According to HSE06, AgCuBi (C2/m) (remark: without LO-TO splitting) has a maximum zone-center phonon frequency (no LO-TO splitting) of 168 cm⁻¹.

According to HSE06, Zr4LiCu (Cmmm) (remark: without LO-TO splitting) has a maximum zone-center phonon frequency (no LO-TO splitting) of 414 cm⁻¹.

At the PBEsol level, ScNiAl (P-62m) (remark: without LO-TO splitting) shows a maximum zone-center phonon frequency (no LO-TO splitting) of 332 cm⁻¹.

At the PBEsol level, LiLa2RuO6 (C2/m) (remark: not the ground state; without LO-TO splitting) shows a maximum zone-center phonon frequency (no LO-TO splitting) of 694 cm⁻¹.

According to r2SCAN, CsTlHfF6 (P312) (remark: without LO-TO splitting) has a maximum zone-center phonon frequency (no LO-TO splitting) of 576 cm⁻¹.

According to r2SCAN, Al4NAs2Sb (I-4) (remark: without LO-TO splitting) has a maximum zone-center phonon frequency (no LO-TO splitting) of 559 cm⁻¹.

According to PBEsol, Ca2NiPd (Fm-3m) (on the lattice of Ca2PtPd) (remark: without LO-TO splitting) has a maximum zone-center phonon frequency (no LO-TO splitting) of 217 cm⁻¹.

At the LDA level, Cl (R-3m) (remark: without LO-TO splitting) shows a maximum zone-center phonon frequency (no LO-TO splitting) of 495 cm⁻¹. Experiment gives Cl (Cmce) a highest zone-centre phonon of 540 cm⁻¹ (15 K, Raman spectroscopy).

At the r2SCAN level, Sc2HfIr2 (P-3m1) (+1.5% uniaxial strain along [11-20]) (remark: without LO-TO splitting) shows a maximum zone-center phonon frequency (no LO-TO splitting) of 259 cm⁻¹.

According to PBEsol, Li2MgCdN2 (R3m) (remark: without LO-TO splitting) has a maximum zone-center phonon frequency (no LO-TO splitting) of 526 cm⁻¹.

According to r2SCAN, PbCdSn2Sb4 (I-4) (remark: without LO-TO splitting) has a maximum zone-center phonon frequency (no LO-TO splitting) of 168 cm⁻¹.

At the r2SCAN level, NbPd2 (Immm) (-2% biaxial strain in the (100) plane) (remark: without LO-TO splitting) shows a maximum zone-center phonon frequency (no LO-TO splitting) of 212 cm⁻¹.